With PBEsol, we obtain for Al4SiGe3O14 (space group R-3m) an elastic stiffness coefficient c13 of 196.4 GPa, an elastic stiffness coefficient c33 of 430.3 GPa, an elastic stiffness coefficient c44 of 133.5 GPa, a Poisson's ratio (Voigt–Reuss–Hill average) of 0.371, a longitudinal wave velocity of the polycrystalline aggregate of 8.144 km s⁻¹ and a polycrystalline shear wave velocity of 3.689 km s⁻¹.

With r2SCAN, we obtain for ZrNb4 (space group C2/m) a mass per unit volume of 8.134 g/cm^3, an average nearest-neighbour interatomic distance of 2.856 angstrom, a unit-cell parameter a of 13.93 angstrom, a cell parameter along the b axis of 4.651 angstrom, a c of 2.942 angstrom and a β (conventional cell) of 97.58 °.

Calculations on Nb2TiSnS8 (space group P-1) with r2SCAN+D3(BJ) yield a formation energy per atom of -1.11 eV per atom.

Calculations on GaAl4N5 (space group I4/m) (under uniaxial strain of +1.5% in the [001] direction, other dimensions fixed) with G0W0+BSE yield a real part of the complex refractive index at 589 nm with excitonic effects of 2.348.

Calculations on Nb4TiMo3 (space group P4/mmm) with PBEsol yield a density of states within about 0.2 eV of the Fermi energy of 1.007 states/eV per atom.

Calculations on V2IrC (space group R-3m) with r2SCAN+SOC yield a volume of 11.4 Å³/atom.

With PBEsol, we obtain for Cd2GeSiAs4 (space group I-4) a Hill shear modulus of 30.55 GPa, a Young's modulus (Voigt–Reuss–Hill average) of 79.04 GPa, an elastic stiffness coefficient c11 of 94.66 GPa, an elastic stiffness coefficient c12 of 49.06 GPa, an elastic stiffness coefficient c13 of 51.14 GPa and an elastic stiffness coefficient c33 of 82.97 GPa.

Calculations on ZrGeO4 (space group I41/a) with LDA (remark: without LO-TO splitting) yield an ω_max(Γ) of 777 cm⁻¹. As measured, it has a highest zone-centre phonon of 802 cm⁻¹ (powder, Raman spectroscopy).

With HSE06, we obtain for CdAl4As4S (space group R3m) a computed min. direct gap of 2.422 eV.

Calculations on KTlHfF6 (space group P312) with HSE06 yield a computed bandgap energy of 6.09 eV.

With vdW-DF3-opt1, we obtain for HfNbSnS6 (space group R3) a formation energy per atom of -1.09 eV per atom.

Calculations on In3GaN3Sb (space group R3m) with HSE06 yield a computed bandgap energy of 0.00 eV.

Calculations on NbPt (space group P4/nmm) with HSE06 yield a bulk modulus of 232 GPa.

Calculations on WVS3Se (space group P3m1) (+1.5% equibiaxial strain in (0001), other strain components zero) with r2SCAN+D3(BJ) yield a lowest optical phonon frequency at Γ (imaginary shown as negative) of 29.03 cm⁻¹.

With PET-OMat-S (machine-learned potential), we obtain for GaAl2As3 (space group P3m1) (+2.4% equibiaxial strain in (11-20), other strain components zero) an E(ε) − E(0) of 12.86 meV/atom and an avg. in-plane stress (+ = tension) of 3.462 GPa.

With PBEsol, we obtain for Zn2SSe (space group R3m) (+1% biaxial strain in the (0001) plane) a volume of 21.0 Å³/atom.